Formula	Space group	Case	experiment	Theory	Remark	Result
PdAg5Sn2	Pmm2	+3% (100) biaxial strain, out-of-plane dimension fixed	-	PBE	-	average in-plane stress (σxx + σyy)/2 (tensile > 0) 4.598 GPa
Ba2TiHfO6	Fm-3m	-	-	revPBE	-	atomic volume 14 Å^3/atom
W3Mo4	Fmmm	-0.8% biaxial strain in the (001) plane	-	PBE	-	atomic volume 16 Å^3/atom
orthorhombic silicon disulfide	Ibam	-1.5% uniaxial strain parallel to [010]	SiS2 (Ibam): a = 5.564 Å (structure determination, on the paper's own axes); unstrained SiS2 (orthorhombic, Ibam): density 2.04 g/cm³	PBE+D3(BJ)	-	a-axis lattice constant 5.452 Å; length of lattice vector b 9.402 Å; unit cell dimension c 5.523 Å; mass density 2.163 g cm⁻³; average nearest-neighbor distance 2.140 Å; minimum first-shell distance around Si 2.140 Å
MgZnO2	P3m1	P3m1-ordered, unlike-pair fraction 12%	-	rigid-ion Morse (force field)	-	ΔE relative to the P3m1 ordered structure (38% unlike pairs) 0.252 meV per atom
Cd2SeTe	R3m	+3% (0001) biaxial strain, out-of-plane dimension fixed	-	vdW-DF2	without LO-TO splitting	maximum zone-center phonon frequency (no LO-TO splitting) 145 cm⁻¹
SnGeSeTe	-	ultrathin sheet	-	rSCAN	doubtful	ionization energy 4.0 eV
sodium bismuth titanate	R3	-	-	MACE-MPA-0 (machine-learned potential)	-	atomic volume 12 Å^3/atom